First-principles data

Q: What does PBE+D3(BJ) give for the Sb_Nb defect in hexagonal NbMoS₂Se₂ [P6̄m2] (1 out of 4)?
A: The length of lattice vector a is 3.345 Å, the cell parameter along the c axis is 12.20 Å, the mean distance between the dopant and its 6 nearest neighbours is 2.619 Å and the volumetric strain based on volume per atom is 3.371 %.

Q: What does PBE+D3(BJ) give for Sb substituting for Se in InGaSeTe [R3m] (under -2.4% of biaxial strain in the (0001) plane (on the ordered crystal's own axes), 1 in 7)?
A: The length of lattice vector a is 3.962 Å, the cell parameter along the c axis is 24.99 Å, the mean distance between the dopant and its 3 nearest neighbours is 2.758 Å and the volumetric strain based on volume per atom is -1.356 %.

Task: estimate the PBEsol result for the P_Si defect (site 1 of 5) in monoclinic SnSi₅C₆ [Pm] (1 out of 10).
Answer: length of lattice vector a 5.473 Å, b-axis length 3.147 Å, cell parameter along the c axis 7.720 Å, mean distance between the dopant and its 4 nearest neighbours 1.849 Å and volumetric strain based on volume per atom -0.938 %

Q: What does PBE+D3(BJ) give for the Re_Mo defect in orthorhombic ordered W₀.₅Mo₀.₅S₂ [Pmma] (1 out of 4)?
A: The length of lattice vector a is 12.09 Å, the b-axis length is 3.144 Å, the cell parameter along the c axis is 5.457 Å, the mean distance between the dopant and its 6 nearest neighbours is 2.399 Å and the volumetric strain based on volume per atom is -0.413 %.

Q: What does PBE+D3(BJ) give for the Pb_Ga defect (next to 1 Ga and 3 Te) in trigonal InGa₃Te₂Se₂ [P3m1] (1 out of 12)?
A: The length of lattice vector a is 4.023 Å, the cell parameter along the c axis is 16.41 Å, the mean distance between the dopant and its 4 nearest neighbours is 2.879 Å and the volumetric strain based on volume per atom is 2.338 %.

Q: What does PBEsol give for WO3 [P21/c]?
A: The length of lattice vector a is 5.343 Å, the cell parameter along the c axis is 7.716 Å and the conventional-cell β is 90.41 degrees.

Q: What does PBE give for rock-salt ScP [Fm-3m]?
A: The length of lattice vector a is 5.309 Å, the calculated density is 3.370 g/cm^3, the average nearest-neighbor distance is 2.655 Å and the separation of the closest pair of atoms is 2.655 Å.
When ScP (Fm-3m) is measured, a = 5.309 Å (NaCl type, 298 K) and the density is 3.28 g/cm³ (X-ray).

Q: What does PBE give for the Se_B defect in rhombohedral HfTiBN [R3m] (dopant: Se, 14.3%)?
A: The length of lattice vector a is 3.253 Å, the cell parameter along the c axis is 15.95 Å, the mean distance between the dopant and its 6 nearest neighbours is 2.525 Å and the volumetric strain based on volume per atom is 4.020 %.

Task: estimate the PBEsol result for trigonal tantalum molybdenum nitride TaMo₃N₄ [P3̄m1].
Answer: length of lattice vector a 2.846 Å, cell parameter along the c axis 11.41 Å, calculated density 10.89 g/cm^3, average nearest-neighbor distance 2.156 Å and separation of the closest pair of atoms 2.133 Å

Q: What does r²SCAN give for monoclinic Ga₇PAs₄Sb₂ [Cm]?
A: The length of lattice vector a is 7.071 Å, the b-axis length is 4.082 Å and the cell parameter along the c axis is 23.48 Å.

Task: estimate the PBE+D3(BJ) result for trigonal Pt₃Se₄Te₂ [P3m1].
Answer: length of lattice vector a 3.876 Å, cell parameter along the c axis 14.60 Å, calculated density 10.11 g/cm^3, average nearest-neighbor distance 2.582 Å and average interlayer spacing 14.60 Å

Q: What does LDA give for a thin (100)-oriented layer of intermetallic MgSn (slab thickness of about 11 Å, surface indexed in the ordered cell)?
A: The length of lattice vector a is 4.839 Å, the b-axis length is 5.397 Å, the average nearest-neighbor distance is 2.904 Å and the geometric thickness (center to center of the outermost atoms) is 8.781 Å.

Q: What does PBE give for CsCl-type CsI [Pm-3m]?
A: The length of lattice vector a is 4.668 Å, the calculated density is 4.242 g/cm^3, the average nearest-neighbor distance is 4.043 Å and the separation of the closest pair of atoms is 4.043 Å.
As measured, it has a = 4.566 Å (single crystal) and a density of 4.53 g/cm³ (undoped).

Q: What does PBE give for orthorhombic intermetallic NiAl [Pmmn]?
A: The length of lattice vector a is 2.737 Å, the b-axis length is 3.619 Å, the cell parameter along the c axis is 5.099 Å, the calculated density is 5.633 g/cm^3, the average nearest-neighbor distance is 2.467 Å and the separation of the closest pair of atoms is 2.467 Å.
Experiment gives NiAl (Pm-3m) a density of 5.86 g/cm³.

Task: estimate the PBE result for antiperovskite Sc3InN [Pm-3m].
Answer: length of lattice vector a 4.470 Å, calculated density 4.904 g/cm^3, average nearest-neighbor distance 2.420 Å and mean nearest-neighbour (NN) distance of nitrogen for a coordination number of 6 2.235 Å
In experiments on it, a = 4.448 Å (diffraction).

Q: What does PBEsol give for the C_P defect in B1 InP (1 out of 16)?
A: The length of lattice vector a is 5.440 Å, the mean distance between the dopant and its 6 nearest neighbours is 2.510 Å and the volumetric strain based on volume per atom is -0.872 %.